## CoPd5 intermetallic [P-62m], +0.75% equibiaxial strain in (10-10)
PET-OMat-S (machine-learned potential) results
cell volume per atom: 15 A^3/atom

## WMoGeSi3 [P4/mmm]
PET-OMAD-S (machine-learned potential) results
B_0: 200 GPa

## RbLiCdS2 (rubidium lithium cadmium sulfide) [I-4m2]
DD-PBE0 results
calculated band gap: 3.5 eV

## CaMgPH [R-3m]
HSE results
calculated band gap: 2.0 eV

## BaScGa intermetallic [P4/nmm]
revTPSS results
calculated band gap: 0.0 eV

## CaAl2La [Fm-3m]
GGA-PBEsol results
B_0: 48 GPa

## MgCu2Zn3 intermetallic [P6/mmm]
r²SCAN results
average DOS within approximately ±0.2 eV of the Fermi level: 0.258 states/eV per atom
Drude ħω_p (rms average over x, y and z): 6.810 eV
in-plane Drude plasma frequency: 6.134 eV
Drude plasma frequency for light polarized along c: 7.992 eV
directionally averaged resistivity–mean free path product: 11.36 10⁻¹⁶ Ω m²
in-plane ρλ product: 13.29 10⁻¹⁶ Ω m²

## Nb3W5 intermetallic [P4/mmm]
r²SCAN results
calculated band gap: 0.0 eV

## AuAlF6 (gold aluminum fluoride) [R-3]
r²SCAN results
remark: doubtful: the cells may be in different spin or electronic states, so their differences needn't come from the stated change; without LO-TO splitting
highest optical phonon frequency at Γ: 593 cm-1

## Ba2SrSc intermetallic [P4mm]
PET-MAD-S 1.6 (machine-learned potential) results
Hill shear modulus: 7.67 GPa
E_Hill: 18.94 GPa
VRH Poisson's ratio: 0.235
v_L (polycrystal): 2.517 km/s
v_t (polycrystal): 1.481 km/s
elastic Debye temperature θ_D: 134.1 K

## Al2Co3Ge [P4/mmm]
MACE-MPA-0 (machine-learned potential) results
B_0: 194 GPa

## In2Ga3AlSb6 (indium gallium aluminum antimonide) [Pmm2]
PET-MAD-S 1.6 (machine-learned potential) results
lowest q = 0 optical phonon frequency ν_opt (minus sign if imaginary): 37.47 cm-1
isotropic average of the lattice thermal conductivity tensor at 300 K: 13.32 W/(m·K)
average lattice thermal conductivity of the isotopically pure crystal at 300 K: 13.43 W/(m·K)

## CdGaAlSTeSe2 [P1]
DFT-LDA results
remark: doubtful: it includes the strain energy of another functional's geometry
energy of mixing ΔE_mix (reference states: CdGaAlSSe3 and CdGaAlSTe3, both in space group P1): 7.389 meV/atom

## BaO8S2Zn [R-3]
r2SCAN+D4 results
E_form: -2.1 eV per atom

## ZnO (zinc oxide) [P3m1], -2.4% equibiaxial strain in (0001)
r²SCAN results
cell volume per atom: 11 A^3/atom
experiment: unstrained ZnO (P63mc): volume = 11.90 Å³/atom (293 K, diffraction)

## CaCuSi3 [I4mm]
GGA-PBEsol results
lowest q = 0 optical phonon frequency ν_opt (minus sign if imaginary): 129.2 cm-1
300 K lattice-scattering resistivity in the basal plane: 9.664 uOhm cm
phonon-limited electrical resistivity ρ_c at 300 K: 39.86 uOhm cm
electron-phonon coupling constant λ: 0.357
conduction-electron mean free path at 300 K: 13.79 nm

## ZnAl4Sb4S [R3m], +1.12% shear strain between [0001] and [1-100]
HSE results
⟨d_NN⟩: 2.560 angstrom
shortest center-to-vertex distance in the Zn coordination polyhedron: 2.582 angstrom
distance from Zn to its farthest first-shell neighbor: 2.607 angstrom

## SrCaRu2Ge2 (strontium calcium ruthenium germanide) [P4mm]
PET-OMAD-S (machine-learned potential) results
lowest q = 0 optical phonon frequency ν_opt (minus sign if imaginary): 108.4 cm-1

## Na2PtS2 (sodium platinum sulfide) [Cmc2_1]
SCAN0 results
calculated minimum direct energy gap: 3.776 eV

## Lu4O14ScTa2Y [C2/m]
r²SCAN results
electron effective mass: 1.15 m_e

## ScPt2Zn3 [P6/mmm], +0.5% biaxial strain in the (0001) plane
HSE results
remark: without LO-TO splitting
highest optical phonon frequency at Γ: 287 cm-1

## chalcopyrite BCuS2, +2% equibiaxial strain in (110)
r²SCAN results
lowest q = 0 optical phonon frequency ν_opt (minus sign if imaginary): 97.97 cm-1
orientationally averaged electronic relative permittivity ε_r,∞: 7.766
static refractive index n(0) averaged over directions: 2.787

## Na4GaI5 (sodium gallium iodide) [I4/m]
GGA-PBEsol results
directionally averaged hole effective mass (harmonic mean): 0.520 m_e
Hill shear modulus: 9.05 GPa
E_Hill: 23.24 GPa
VRH Poisson's ratio: 0.283
v_L (polycrystal): 2.737 km/s

## HRb3Te [Pm-3m]
r²SCAN results
lowest q = 0 optical phonon frequency ν_opt (minus sign if imaginary): 40.70 cm-1
orientationally averaged electronic relative permittivity ε_r,∞: 3.583
static refractive index n(0) averaged over directions: 1.893
Δn (n_e − n_o): 0.000

## Sr2IrO3 (strontium iridium oxide) [Immm]
r²SCAN results
crystallographic density D_x: 7.595 g/cm^3
⟨d_NN⟩: 2.155 angstrom
lattice parameter a: 3.664 angstrom
b: 3.827 angstrom
unit-cell edge length c: 12.96 angstrom
avg. NN distance at the Sr site (7 neighbors): 2.628 angstrom

## AlGa2NP2 [Imm2], -3% equibiaxial strain in (001)
PET-OMAD-S+D3(BJ) (machine-learned potential) results
cell volume per atom: 16 A^3/atom

## BrCl3HgNa2 [Amm2]
r²SCAN results
orientationally averaged electronic relative permittivity ε_r,∞: 3.072
static refractive index n(0) averaged over directions: 1.753

## ZnSe [P42/mnm]
r²SCAN results
remark: without LO-TO splitting
highest optical phonon frequency at Γ: 229 cm-1
experiment: ZnSe (zincblende, F-43m): highest zone-centre phonon = 207 cm⁻¹ (Raman scattering)

## HfSe6Te2Zr3 [P3m1], under biaxial strain of +1.5% in the (0001) plane, other dimensions fixed
rVV10 results
average DOS within approximately ±0.4 eV of the Fermi level: 0.252 states/eV per atom
strain energy: 4.455 meV/atom
mean biaxial stress (tension positive): 1.661 GPa

## Hf4W intermetallic [I4/m]
vdW-DF3-opt1 results
cell volume per atom: 20 A^3/atom

## As3Ga5P2 [I-4m2]
r²SCAN results
remark: without LO-TO splitting
highest optical phonon frequency at Γ: 365 cm-1

## PbS3TeZn3 [Pm]
MACE-MPA-0 (machine-learned potential) results
E_form: -0.5 eV per atom